| Formula | Symmetry | experiment | Method | Result |
|---|---|---|---|---|
| CuGePS | R3m | - | r²SCANh | calculated lowest direct bandgap 0.68 eV; calculated electronic band gap E_g with SOC included 0.59 eV; density 4.43 g cm⁻³; E_compound − E_competing phases -17 meV atom⁻¹ |
| Ge1 Hg2 P4 Si1 | I-4, tetragonal | - | r²SCANh | calculated lowest direct bandgap 1.52 eV; calculated electronic band gap E_g with SOC included 1.51 eV; density 6.01 g cm⁻³; E_compound − E_competing phases 0 meV atom⁻¹ |
| Cd2 Cu1 Ga1 Te4 | I-42m, tetragonal | - | r²SCAN+rVV10 | calculated lowest direct bandgap 0.80 eV |
| calcium magnesium nitride | P-3m1, trigonal | band gap = 3.2 eV (trigonal P-3m1, powder, 300 K, diffuse reflectance) | hybrid DFT (HSE06) | calculated lowest direct bandgap 3.27 eV; density 2.97 g cm⁻³; E_compound − E_competing phases -46 meV atom⁻¹ |
| Ga2 O9 Y4 | P21/c, monoclinic | - | hybrid DFT (HSE06) | calculated lowest direct bandgap 5.35 eV; calculated electronic band gap E_g with SOC included 5.35 eV |
| Ag1 Cd1 Cu1 Ge1 Se4 | I-4, tetragonal | - | hybrid DFT (HSE06) | calculated lowest direct bandgap 0.78 eV |
| CuIn5S8 | F-43m | Cu0.5In2.5S4 (alloy, spinel, Fd-3m): density = 4.85 g/cm³ (X-ray density); CuIn5S8 (alloy, Fd-3m): smallest direct gap = 1.62 eV (300 K, photoresponse edge of a surface barrier) | HSEsol | calculated lowest direct bandgap 1.28 eV; density 4.95 g cm⁻³; E_compound − E_competing phases -7 meV atom⁻¹ |
| rhombohedral bismuth telluride | - | smallest direct gap = 0.18 eV, band gap = 0.13 eV (tetradymite-type, 300 K) | hybrid DFT (HSE06) | calculated lowest direct bandgap 1.06 eV; calculated electronic band gap E_g with SOC included 0.00 eV |
| Mg4 S1 Te3 | Pmm2, orthorhombic | - | hybrid DFT (HSE06) | calculated lowest direct bandgap 2.73 eV |
| Ga1 O3 Sb1 | Pcca, orthorhombic | - | hybrid DFT (HSE06) | calculated lowest direct bandgap 2.71 eV; calculated electronic band gap E_g with SOC included 2.70 eV; density 5.90 g cm⁻³; E_compound − E_competing phases 67 meV atom⁻¹ |
| Bi2 Mn1 O6 Sc1 | C2/c, monoclinic | - | hybrid DFT (HSE06) | calculated lowest direct bandgap 3.41 eV |
| Al1 Cu1 Hg2 Se4 | I-4, tetragonal | - | r²SCANh | calculated lowest direct bandgap 0.75 eV; density 6.68 g cm⁻³; E_compound − E_competing phases 1 meV atom⁻¹ |
| strontium dialuminate | C2/c, monoclinic | SrAl4O7 (C2/c): optical gap = 5.11 eV (powder, doped with 15% Dy3+, combustion synthesis, UV absorption); SrAl4O7 (β, orthorhombic, Cmme): density = 4.84 g/cm³ (single crystal, X-ray density, phase prepared at high pressure) | r²SCAN0 | calculated lowest direct bandgap 6.72 eV; calculated electronic band gap E_g with SOC included 6.72 eV; density 3.30 g cm⁻³; E_compound − E_competing phases 15 meV atom⁻¹ |
| Cl5 Gd2 I1 | Pm, monoclinic | - | hybrid DFT (HSE06) | calculated lowest direct bandgap 3.55 eV |
| ScInO3 | R-3 | - | hybrid DFT (HSE06) | calculated lowest direct bandgap 5.09 eV |
| OsGa3 | P42/mnm | - | hybrid DFT (HSE06) | calculated lowest direct bandgap 1.48 eV |
| lithium magnesium germanate | Pmn21, orthorhombic | band gap = 5.47 eV (orthorhombic Pmn2_1, powder, 300 K, diffuse reflectance spectroscopy) | r²SCANh | calculated lowest direct bandgap 5.69 eV; calculated electronic band gap E_g with SOC included 5.69 eV; density 3.41 g cm⁻³; E_compound − E_competing phases -14 meV atom⁻¹ |
| O6 Pb1 Sn1 Te1 | P-31c, trigonal | - | hybrid DFT (HSE06) | calculated lowest direct bandgap 3.64 eV |
| In4 Se4 Sn1 | Pa-3, cubic | band gap = 1.6 eV (powder, diffuse reflectance UV-visible spectroscopy) | r²SCAN0 | calculated lowest direct bandgap 2.58 eV; calculated electronic band gap E_g with SOC included 2.43 eV; density 5.61 g cm⁻³; E_compound − E_competing phases -15 meV atom⁻¹ |
| manganese tungstate | P2/c, monoclinic | - | hybrid DFT (HSE06) | calculated lowest direct bandgap 3.23 eV; calculated electronic band gap E_g with SOC included 3.12 eV |
| Cd1 Mg3 S4 | Pmn21, orthorhombic | - | hybrid DFT (HSE06) | calculated lowest direct bandgap 3.88 eV |
| Ba5Sb2O2 | Ima2 | - | hybrid DFT (HSE06) | calculated lowest direct bandgap 1.69 eV |
| O7 S1 Te2 | Pmn21, orthorhombic | - | hybrid DFT (HSE06) | calculated lowest direct bandgap 5.01 eV; calculated electronic band gap E_g with SOC included 4.77 eV |
| tetraindium triselenide | Pnnm, orthorhombic | band gap = 0.65 eV | r²SCANh | calculated lowest direct bandgap 0.99 eV; density 5.76 g cm⁻³; E_compound − E_competing phases 20 meV atom⁻¹ |